Experimentally, Ge0.2Si0.8 (alloy, amorphous) has an optical gap of 1.62 eV (film, hydrogenated (a-Si1-xGex:H), glow discharge). At the GFN1-xTB (tight binding) level, ordered Ge0.2Si0.8 [I-4m2] shows a calculated E_g of 0.39 eV. In the lab, RuS2 (Pa-3) shows a band gap of 1.4 eV. According to PBEsol, laurite (ruthenium disulphide) has a calculated E_g of 0.49 eV. At the vdW-DF2 level, GaZnAu2Mg [P3m1] shows a calculated E_g of 0.00 eV. At the WC level, Al3Pd6Nb2Ta [Cmmm] shows a calculated E_g of 0.00 eV. According to GW (G₀W₀@HSE06), PbSrN2 [I-42d] has a calculated E_g of 1.33 eV. In the lab, unstrained In (I4/mmm) shows a band gap of 0 eV (a metal, no gap). According to r2SCAN, indium [I4/mmm] (-0.8% [110] uniaxial strain) has a calculated E_g of 0.00 eV. At the LDA level, Ag2BeBr4 [I-42m] shows a calculated E_g of 2.10 eV. As measured, Sr4Ta2O9 (cubic) has a band gap of 4.81 eV (powder). At the PBEsol level, Sr4Ta2O9 [P63/m] shows a calculated E_g of 4.33 eV. At the HISS+SOC level, WPt2Cu [Pmmm] shows a calculated E_g of 0.00 eV. At the r2SCAN+D3(BJ) level, Sn2Ba3O7 [Cmmm] (-1% equibiaxial strain in (001)) shows a calculated E_g of 2.59 eV. At the SCAN level, Cu3S2 [R32] (cell parameters taken from Pd3S2) shows a calculated E_g of 0.00 eV. According to HSE06, LuF3 [Pm-3m] (started as Pm-3m) has a calculated E_g of 8.96 eV. At the r2SCAN level, GaIr2Mg [P4/mmm] (+0.75% equibiaxial strain in (100)) shows a calculated E_g of 0.00 eV. At the HSE06 level, ordered Ba0.2Sr0.8O [C2/m] shows a calculated E_g of 4.41 eV. According to HSE06, PbSi4C2Ge3 [Imm2] has a calculated E_g of 0.00 eV. At the HSE06 level, Ga2ZnSiAs2P2 [Fmm2] shows a calculated E_g of 1.94 eV.